Formula  Space group  Case  Functional  Remark  Result  experimental value
rhombohedral Na2MgHgF6  R3, No. 146  R3 chemical order, 50% hetero-pairs  HSE06  -  formation energy -2.69 eV/atom  -
trigonal Sb4TeSe3Cl4  P3m1, No. 156  -2.4% isotropic strain within the (0001) plane  TASK  -  hole mass (harmonic mean over directions) 1.695 m_e  -
orthorhombic Ni3Cu  Pmmn, No. 59  -  LDA  doubtful: it includes the strain energy of another functional's geometry  formation energy 0.08 eV/atom  -
trigonal Zn3Ga3Si2TaO14  P321, No. 150  -  PBE0  -  calculated smallest direct gap 5.387 eV  -
Sc4AuAg2In  R-3m  -  HSE06  -  volume 20.6 Å³/atom  -
orthorhombic RhNiAgTi3  Amm2, No. 38  -  r²SCAN  -  volume 15.0 Å³/atom  -
rhombohedral Ga7AlP4Sb4  R3m, No. 160  lattice fixed to that of Ga7AlP4As4  r²SCAN  -  mean distance to the nearest neighbour 2.351 Å; mean distance from the Sb site to its 4 nearest neighbours 2.489 Å  -
orthorhombic ZrSnO4  Pmmm, No. 47  -  HSE06  -  energy relative to the I41md order -26.56 meV/atom  -
rhombohedral Ba2SrUO6  R-3, No. 148  -  r²SCAN  -  static dielectric constant 21.1  -
Hf4SnS3Se7  P3m1  -0.8% uniaxial strain along [1-100]  HSE06+D3  -  calculated smallest direct gap 1.869 eV; energy relative to the unstrained cell 0.654 meV/atom; uniaxial stress, positive in tension -0.969 GPa  -
antiperovskite Ti3AlN  -  +1.2% strain applied along the [001] axis  r²SCAN  -  density 4.399 g/cm³; mean distance to the nearest neighbour 2.222 Å; shortest distance from N to its first shell of neighbours 2.045 Å; longest distance from N to its first shell of neighbours 2.083 Å; mean transverse strain -0.655 %  -
Zr2SnSSe5  Cm  +1.6% biaxial strain in the (001) plane  r²SCAN+D3(BJ)  -  lattice constant a 6.683 Å; lattice constant b 11.51 Å; lattice constant c 6.142 Å; density 5.116 g/cm³; mean distance to the nearest neighbour 2.642 Å; shortest distance from S to its first shell of neighbours 2.539 Å  -
rhombohedral Ca2AuO2Cl  R-3m, No. 166  +1% isotropic strain within the (0001) plane  MS0  -  mean electron effective mass 0.54 m_e  -
tetragonal BaCaZrTiO6  P4mm, No. 99  -  r²SCAN  -  formation energy -3.48 eV/atom  -
tetragonal VCoGe2  P4/nmm, No. 129  -  PBEsol  -  elastic constant C33 252.7 GPa; elastic constant C44 99.08 GPa; Poisson's ratio (Hill average) 0.262; longitudinal speed of sound in a polycrystal 5.942 km/s; transverse speed of sound in a polycrystal 3.375 km/s; elastic Debye temperature 472.2 K  -
MnIr2In4  R-3m  -  BEEF-vdW  not the ground state  net magnetic moment 0.50 μB/atom  -
trigonal Ca4TaNbO9  P3c1, No. 158  -  MACE-MPA-0 (machine-learned potential)  -  volume 13.9 Å³/atom  -
Mo2RuCo  P4/mmm  -  r²SCAN+SOC  -  density of states within about 0.2 eV of the Fermi level 0.829 states/eV per atom  -
triclinic C26H17I2NO4  P-1, No. 2  -  HSE06+D3(BJ)  -  calculated smallest direct gap 3.893 eV  -
monoclinic K2RuO2F4  C2/m, No. 12  -  HSE06  doubtful: two programs disagree under PBEsol  volume 15.3 Å³/atom  -
rhombohedral Sc2GeCl2  R-3m, No. 166  -  vdW-DF3-opt2  -  volume 21.9 Å³/atom  -
trigonal Sc3ZrIn2C2  P-3m1, No. 164  -  PBEsol  -  formation energy -0.64 eV/atom  -
tetragonal YTiPt6  P4/mmm, No. 123  -  MACE-MPA-0 (machine-learned potential)  without LO-TO splitting  highest zone-center phonon frequency 239 cm-1  -
monoclinic HfTaRu2O8  C2/m, No. 12  -  MGGAC  -  density of states within about 0.4 eV of the Fermi level 0.246 states/eV per atom; spin polarisation near the Fermi level -92.82 %; largest spin moment on one atom 1.200 μB  -
monoclinic In8Al2P8BiSb  Pm, No. 6  +1% isotropic strain within the (010) plane  r²SCAN  -  longest distance from Bi to its first shell of neighbours 2.901 Å  -
Mg3Sn3Se2Te4  C2/m  +3% uniaxial strain along [001]  MACE-MPA-0 (machine-learned potential)  -  volume 28.7 Å³/atom  -
tetragonal ScIr2Co  P4/mmm, No. 123  -  vdW-DF2  -  net magnetic moment 0.14 μB/atom  -
InBi2S4  Pbam  -  r²SCAN  -  volume 24.8 Å³/atom  -
orthorhombic AuIn2  Pnma, No. 62  +0.8% isotropic strain within the (100) plane  r²SCAN  -  volume 22.7 Å³/atom  unstrained AuIn2 (Fm-3m): volume 22.91 Å³/atom (diffraction)
Pb3Sn2Se5  I4/mmm  +0.5% biaxial strain in the (001) plane  PBEsol  -  volume 27.8 Å³/atom  -
orthorhombic La2LuSn2  Immm, No. 71  lattice fixed to that of La2ScSn2  HSE06  -  calculated band gap 0.00 eV  -
cubic RhGa  P213, No. 198  -1% isotropic strain within the (001) plane  optPBE-vdW  -  energy relative to the unstrained cell 2.548 meV/atom; mean in-plane stress, positive in tension -2.625 GPa  -